We ran HSEsol on PtNiCu2 (P4/mmm) and found that its calculated band gap is 0.00 eV.
We ran LDA on tetragonal AgIn₂AsS₂ (I4̄m2, No. 119) and found that its calculated band gap is 0.00 eV.
We ran Hartree-Fock+SOC on tetragonal CdHgZn₂S₄ (P4̄2m, No. 111) and found that its calculated band gap is 8.08 eV.
We ran HSE06 on tetragonal TaRhNiAu (I4̄m2, No. 119) and found that its calculated band gap is 0.00 eV.
We ran r2SCAN on orthorhombic Sc₂TiRh₃ (Cmmm, No. 65) and found that its calculated band gap is 0.00 eV.
We ran optB88-vdW on tetragonal BiCuSeO (P4/nmm, No. 129) (-1.5% (001) biaxial strain) and found that its calculated band gap is 0.56 eV. When unstrained BiCuSeO (P4/nmm) is measured, the band gap is 0.82 eV (powder, infrared diffuse reflectance).
When tetragonal Ba₂AlNbO₆ (barium aluminum niobate) (P4/mmm, No. 123) is calculated with r2SCAN, the calculated band gap is 0.67 eV.
We ran DD-r2SCANH on rhombohedral NaGeCl₃ (R3c, No. 161) (+0.75% (0001) biaxial strain) and found that its calculated band gap is 6.52 eV.
We ran HSE06 on trigonal Cs₂LiInF₆ (P3̄m1, No. 164) and found that its calculated band gap is 7.81 eV.
We ran HSE06+D3(BJ) on trigonal ZnGa₂SnO₆ (P3̄m1, No. 164) and found that its calculated band gap is 1.26 eV.
When Ti4CSb2P (P-3m1) is calculated with PBEsol, the calculated band gap is 0.00 eV.
When monoclinic Lu₄InGaN₆ (P2/m, No. 10) is calculated with TPSSh, the calculated band gap is 1.72 eV.